{"compound": "ordered Ba2Sn0.5Ge0.5Bi2", "space_group": "Cm, #8", "system": "(010) biaxial strain, ε = -1.2%", "method": "PET-OMat-S (machine-learned potential)", "atomic volume [A^3/atom]": 39.0}
{"compound": "PtAlIn", "space_group": "P4/nmm, #129", "system": "uniaxial strain ε = +0.75% along [100]", "method": "r²SCAN-L", "atomic volume [A^3/atom]": 19.7}
{"compound": "Cu3AsSe4", "space_group": "Pc, #7", "method": "PET-MAD-S 1.6 (machine-learned potential)", "atomic volume [A^3/atom]": 21.4}
{"compound": "WPdSi", "space_group": "Pnma", "method": "vdW-DF3-opt1", "atomic volume [A^3/atom]": 14.3}
{"compound": "C2H6Hg", "space_group": "P21/c, #14", "method": "HSE06+D3(BJ)", "atomic volume [A^3/atom]": 10.9}
{"compound": "Ca3Ga3Si2TaO14", "space_group": "P321, #150", "method": "HSE06", "atomic volume [A^3/atom]": 12.4, "expt.": "volume = 12.34 Å³/atom (293 K, diffraction)"}
{"compound": "DyAgCu4", "space_group": "F-43m, #216", "system": "(111) biaxial strain, ε = -2%", "method": "PBEsol", "atomic volume [A^3/atom]": 14.2}
{"compound": "Ge2Ga2S5", "space_group": "P-3m1, #164", "system": "(0001) biaxial strain, ε = -1.2%", "method": "rev-vdW-DF2", "atomic volume [A^3/atom]": 19.0}
{"compound": "cubic potassium chlorostannate", "space_group": "Fm-3m, #225", "system": "(001) biaxial strain, ε = +1%", "method": "LDA", "atomic volume [A^3/atom]": 25.2, "expt.": "unstrained K2SnCl6 (Fm-3m): volume = 27.64 Å³/atom (diffraction)"}
{"compound": "Ga2SeS", "space_group": "Cm", "system": "-3% uniaxial strain along [100]", "method": "r²SCAN+D3(BJ)", "atomic volume [A^3/atom]": 23.8}
{"compound": "Ba2LaIrO6", "space_group": "C2/m, #12", "method": "CHGNet 0.3.0 (machine-learned potential)", "atomic volume [A^3/atom]": 16.2}
{"compound": "La4PtZn2Pd", "space_group": "Pmm2, #25", "method": "r²SCAN+rVV10", "atomic volume [A^3/atom]": 26.0}
{"compound": "Co2AgCuAl6", "space_group": "P3m1, #156", "system": "3 GPa", "method": "PBEsol", "atomic volume [A^3/atom]": 14.3}
{"compound": "Pd2ZrPb3", "space_group": "Fmm2", "method": "PET-OMAD-S (machine-learned potential)", "atomic volume [A^3/atom]": 21.7}
{"compound": "Ca5Pb4Al", "space_group": "P4/mmm, #123", "system": "1 GPa", "method": "r²SCAN", "atomic volume [A^3/atom]": 28.2}
{"compound": "TaPd2In", "space_group": "P4/mmm, #123", "method": "r²SCAN", "atomic volume [A^3/atom]": 17.3}
{"compound": "MnCo3Al2", "space_group": "P-3m1, #164", "system": "uniaxial strain ε = +3% along [0001]", "method": "PBEsol", "atomic volume [A^3/atom]": 11.4}
{"compound": "C18H12Br4", "space_group": "P-1, #2", "system": "(001) biaxial strain, ε = +2.4%", "method": "rVV10", "atomic volume [A^3/atom]": 13.0}
{"compound": "Li12As2BiP", "space_group": "Imm2, #44", "method": "r²SCAN", "atomic volume [A^3/atom]": 16.7}
{"compound": "MnReIr8", "space_group": "P4/m, #83", "system": "moments aligned in the same direction", "method": "PBEsol", "atomic volume [A^3/atom]": 13.9}
{"compound": "Pt2Pd5", "space_group": "C2/m, #12", "system": "(001) biaxial strain, ε = -2%", "method": "PBEsol", "atomic volume [A^3/atom]": 14.5}
{"compound": "YGa3B4O12", "space_group": "R32, #155", "system": "16 GPa", "method": "PBEsol", "atomic volume [A^3/atom]": 8.9}
{"compound": "C14H24N2NiO15P4", "space_group": "C2/c", "system": "at 1.5 GPa", "method": "rVV10", "atomic volume [A^3/atom]": 8.9, "expt.": "C14H24N2NiO15P4 (C2/c) at ambient pressure: volume = 9.56 Å³/atom (293 K, diffraction)"}
{"compound": "CrCu2ZnN", "space_group": "P4/mmm, #123", "system": "(001) biaxial strain, ε = -3%", "method": "PBEsol", "atomic volume [A^3/atom]": 10.8}